We ran DFT-r2SCAN on B1 gallium(III) nitride (+1.6% uniaxial strain along [111]) and found that its volume is 9.5 Å³ per atom. Experiment gives unstrained GaN (P63mc) a volume of 11.52 Å³/atom (diffraction).
We ran PBEsol+D3(BJ) on Ga4TeSe2S (space group P3m1) (remark: doubtful: it includes the strain energy of another functional's geometry) and found that its formation energy is -0.47 eV per atom.
We ran PET-OMat-S+D3(BJ) (machine-learned potential) on BeHgZn2Te4 (space group C2) and found that its shear modulus (Hill average) is 21.87 GPa, its Young's modulus (Hill average) is 57.12 GPa, its highest zone-centre vibration of the computed cell is 451.0 cm⁻¹ and its energy relative to the Pmm2 order with 29% unlike pairs is 1.234 meV/atom.
We ran PBE0@PBE on WSeTe (space group R3m) and found that its calculated smallest direct gap is 2.572 eV.
We ran MACE-MPA-0+D3(BJ) (machine-learned potential) on BaAl2HfO6 (space group P4/mmm) and found that its lowest optical phonon at the zone centre (negative if imaginary) is -179.6 cm⁻¹.
When HfZr2CN2 (space group P3m1) is calculated with rSCAN, the density of states within about 0.2 eV of the Fermi level is 0.268 states/eV per atom.
When Ni2SnBi (space group P-6m2) is calculated with MACE-MPA-0 (machine-learned potential), the formation energy is -0.12 eV per atom.
When Hf3Ni2Si3 (space group Cmcm) (+2.4% biaxial strain in the (100) plane) is calculated with PET-MAD-S 1.6 (machine-learned potential), the volume is 15.4 Å³ per atom. Measurements on unstrained Hf3Ni2Si3 (Cmcm) find a volume of 15.35 Å³/atom (diffraction).
We ran DFT-r2SCAN on CdHgAsBr (space group R3m) and found that its calculated band gap is 0.00 eV.
When Na2MnVF7 (space group Imma) is calculated with PBE+U, the calculated gap between filled and empty bands at the mesh's k-points, which can be wider than the band gap (0 if under 0.1 eV) is 1.87 eV.
When La3AgAu2O6 (space group C2/m) is calculated with revPBE, the volume is 20.4 Å³ per atom.
When inverse trirutile Cr2TeO6 (+1.5% biaxial strain in the (001) plane) is calculated with DFT-HSE06 (remark: not the ground state), the net magnetic moment is 0.67 μB per atom.
We ran vdW-DF-cx on Mn2PtNi (space group Pmmm) and found that its net magnetic moment is 2.17 μB per atom.
We ran DFT-PBEsol on Ba2TaTiO6 (space group Fm-3m) and found that its volume is 13.2 Å³ per atom.
When LiCdAsO4 (space group I-4) is calculated with DFT-PBE (remark: doubtful), the hole mass (harmonic mean over directions) is 4.000 m_e.
When Ru4Pt2NiAl7 (space group P4mm) (at 2 GPa) is calculated with DFT-r2SCAN, the density of states within about 0.4 eV of the Fermi level is 0.412 states/eV per atom.
We ran DFT-PBEsol on Sn2HfZrO6 (space group R3m) and found that its volume is 14.2 Å³ per atom.
When In2GaP3 (space group Imm2) (-2.4% uniaxial strain along [001]) is calculated with DFT-PBEsol (remark: without LO-TO splitting), the highest zone-center phonon frequency is 363 cm⁻¹.
We ran MACE-MPA-0 (machine-learned potential) on rhombohedral cesium germanium trichloride (on the lattice of CsGeBr3) and found that its elastic constant C44 is 4.25 GPa, its Poisson's ratio (Hill average) is 0.237, its longitudinal speed of sound in a polycrystal is 1.931 km/s, its transverse speed of sound in a polycrystal is 1.134 km/s and its elastic Debye temperature is 110.5 K.
We ran DFT-PBE on Ge3Si3N8 (space group R3) (+1.5% uniaxial strain along [0001], other dimensions held) (remark: doubtful) and found that its hole mass (harmonic mean over directions) is 1.341 m_e and its energy relative to the unstrained cell is 3.079 meV/atom.
We ran DFT-PBE on Hg2ZnTe3 (space group C2) (+1% uniaxial strain along [100]) and found that its lattice constant a is 7.593 Å, its lattice constant b is 4.877 Å, its lattice constant c is 10.33 Å, its density is 7.390 g/cm³, its mean distance to the nearest neighbour is 2.714 Å and its shortest distance from Te to its first shell of neighbours is 2.690 Å.
When Pb2HfTiO6 (space group P4/mmm) is calculated with DFT (LDA), the volume is 12.7 Å³ per atom.
When SnGe3 (space group P-3m1) (+1.6% biaxial strain in the (0001) plane, other dimensions held) is calculated with PET-OMat-S (machine-learned potential) (remark: without LO-TO splitting), the highest zone-center phonon frequency is 254 cm⁻¹.
We ran DFT-PBEsol on MgZn4O5 (space group R3m) (-0.5% biaxial strain in the (0001) plane) and found that its strain normal to the (0001) plane is 0.416 %.